When rutile germanium oxide in P4_2/mnm is calculated with HSE06 hybrid DFT, the ion-clamped dielectric constant is 3.83, the lowest Γ-point optical vibrational wavenumber is 173 cm⁻¹ and the highest Γ-point phonon frequency including LO–TO splitting is 866 cm⁻¹. As measured, it has an electronic permittivity of 4.4 (along c).

We ran r²SCANh on beta-Al2TiO5 in Cmcm and found that its ion-clamped dielectric constant is 3.68, its lowest Γ-point optical vibrational wavenumber is 167 cm⁻¹ and its highest Γ-point phonon frequency including LO–TO splitting is 976 cm⁻¹.

When NbGa11La6O28 in C2 is calculated with r2SCAN meta-GGA, the ion-clamped dielectric constant is 3.92, the lowest Γ-point optical vibrational wavenumber is 19 cm⁻¹ and the highest Γ-point phonon frequency including LO–TO splitting is 762 cm⁻¹.

When chalcopyrite zinc silicon diarsenide is calculated with r2SCAN meta-GGA, the ion-clamped dielectric constant is 10.92. As measured, it has an electronic permittivity of 10.308 (in the basal plane).

When Sr2GeO4 in P21/c is calculated with r2SCAN meta-GGA, the ion-clamped dielectric constant is 3.22, the lowest Γ-point optical vibrational wavenumber is 66 cm⁻¹, the highest Γ-point phonon frequency including LO–TO splitting is 841 cm⁻¹ and the average polar-mode frequency ⟨ω⟩ is 163 cm⁻¹.

When Ag3SbO4 in P4_122 is calculated with HSE06 hybrid DFT, the ion-clamped dielectric constant is 4.89, the lowest Γ-point optical vibrational wavenumber is -12 cm⁻¹ and the highest Γ-point phonon frequency including LO–TO splitting is 654 cm⁻¹.

When TaTiLuO6 in P2_1/c is calculated with r²SCANh, the ion-clamped dielectric constant is 4.61, the lowest Γ-point optical vibrational wavenumber is 66 cm⁻¹ and the highest Γ-point phonon frequency including LO–TO splitting is 878 cm⁻¹.

When cubic strontium zirconium oxide in Pm-3m is calculated with PBE0, the ion-clamped dielectric constant is 3.97, the lowest Γ-point optical vibrational wavenumber is -62 cm⁻¹ and the highest Γ-point phonon frequency including LO–TO splitting is 771 cm⁻¹.

We ran r²SCANh on GaInZnSe4 in I-4 and found that its ion-clamped dielectric constant is 6.45, its lowest Γ-point optical vibrational wavenumber is 74 cm⁻¹ and its highest Γ-point phonon frequency including LO–TO splitting is 272 cm⁻¹.

We ran HSEsol on chalcopyrite AgAlSe2 in I-42d and found that its ion-clamped dielectric constant is 5.98, its lowest Γ-point optical vibrational wavenumber is 31 cm⁻¹ and its highest Γ-point phonon frequency including LO–TO splitting is 398 cm⁻¹.

We ran HSE06, on the structure from r²SCAN on VZrO4 in P2/c and found that its ion-clamped dielectric constant is 5.53.

We ran r²SCANh on KTiTaO5 in Pnma and found that its ion-clamped dielectric constant is 3.76, its lowest Γ-point optical vibrational wavenumber is 30 cm⁻¹ and its highest Γ-point phonon frequency including LO–TO splitting is 982 cm⁻¹.

When Mo2FeAgO8 in P2/c is calculated with HSE06, on the structure from r²SCAN+U, the ion-clamped dielectric constant is 5.57.

We ran r²SCANh on trisodium antimonate (Na3SbO4) in P2/c and found that its ion-clamped dielectric constant is 2.90, its lowest Γ-point optical vibrational wavenumber is 87 cm⁻¹ and its highest Γ-point phonon frequency including LO–TO splitting is 699 cm⁻¹.

When VIn3O6 in Ia-3 is calculated with PBEsol+U, on the structure from r²SCAN+U, the ion-clamped dielectric constant is 5.07.

When wurtzite GaN in P63mc is calculated with r2SCAN meta-GGA, the ion-clamped dielectric constant is 5.40. Experimentally, it has an electronic permittivity of 5.35.

We ran r2SCAN meta-GGA on AsTeS2 in P1 and found that its ion-clamped dielectric constant is 6.13.

When Lu2NiMnO6 in P21/c is calculated with HSE06, on the structure from r²SCAN+U, the ion-clamped dielectric constant is 5.30.

We ran r2SCAN meta-GGA on Zn2GeS4 in I-42m and found that its ion-clamped dielectric constant is 5.45, its lowest Γ-point optical vibrational wavenumber is 103 cm⁻¹, its highest Γ-point phonon frequency including LO–TO splitting is 412 cm⁻¹ and its largest eigenvalue of the static dielectric tensor is 8.79.

When Al2SbAs in I-42d is calculated with HSEsol, the ion-clamped dielectric constant is 9.28, the lowest Γ-point optical vibrational wavenumber is 81 cm⁻¹ and the highest Γ-point phonon frequency including LO–TO splitting is 378 cm⁻¹.

We ran HSE06, on the structure from r²SCAN+U on V4CoNiO12 in C2 and found that its ion-clamped dielectric constant is 4.09.

When ScBiO4 in I4_1md is calculated with r²SCANh, the ion-clamped dielectric constant is 4.97, the lowest Γ-point optical vibrational wavenumber is 85 cm⁻¹ and the highest Γ-point phonon frequency including LO–TO splitting is 705 cm⁻¹.

When RuLaCa2O6 in Pc is calculated with HSE06, on the structure from r²SCAN, the ion-clamped dielectric constant is 4.67.

We ran r2SCAN meta-GGA on ilmenite-type zinc metagermanate and found that its ion-clamped dielectric constant is 4.03, its lowest Γ-point optical vibrational wavenumber is 132 cm⁻¹ and its highest Γ-point phonon frequency including LO–TO splitting is 704 cm⁻¹.